DFT results

crystal & symmetry & case & lab value & method & remark & result \\
\hline
ReB2-type RuB$_{2}$ & P6$_{3}$/mmc & (10$\bar{1}$0) face, film 5.0 angstroms in thickness & bulk RuB2 (Pmmn): band gap 0 eV (a metal, no gap) & PBEsol & - & calculated bandgap energy 0.00 eV \\
AgAu$_{3}$In$_{4}$O$_{8}$ & R$\bar{3}$m & - & - & LDA & doubtful: it includes the strain energy of another functional's geometry & ΔE$_{f}$ -1.27 eV/atom \\
Fe$_{2}$Co$_{2}$Al$_{7}$ & C2/m & - & - & PET-OMat-S (machine-learned potential) & - & shear modulus (VRH average) 69.43 GPa; polycrystalline Young's modulus (Hill) 176.8 GPa; VRH Poisson's ratio 0.273; polycrystalline P-wave velocity 6.846 km s⁻¹; polycrystalline transverse sound velocity 3.826 km s⁻¹; Debye temperature from elastic wave velocities 535.0 K \\
MgCdZnS$_{3}$ & C2 & - & - & r2SCAN & - & cell parameter a 5.618 angstrom; b-axis length 17.02 angstrom; unit-cell parameter c 3.972 angstrom \\